cubic Laves phase GdAl2; DFT-PBEsol; average volume per atom 20 Å^3/atom
1T-titanium diselenide; r²SCAN+D4; average volume per atom 22 Å^3/atom [lab value: volume = 21.60 Å³/atom (diffraction)]
orthorhombic silver chromate; DFT-PBE; average volume per atom 15 Å^3/atom [lab value: volume = 13.99 Å³/atom (diffraction)]
CdI2-type palladium ditelluride; optB88-vdW; average volume per atom 25 Å^3/atom [lab value: volume = 23.90 Å³/atom (113 K, diffraction)]
monoclinic gallium(III) selenide; DFT-r2SCAN; average volume per atom 25 Å^3/atom [lab value: volume = 24.56 Å³/atom (diffraction)]
beta-pyrochlore CsOs2O6; revPBE+D3; average volume per atom 15 Å^3/atom
rhombohedral thallium bismuth telluride (TlBiTe2) [R-3m]; r²SCAN+D4; average volume per atom 36 Å^3/atom
beta-silver iodide [P6_3mc]; DFT-HSE06; average volume per atom 36 Å^3/atom [lab value: volume = 34.03 Å³/atom (diffraction)]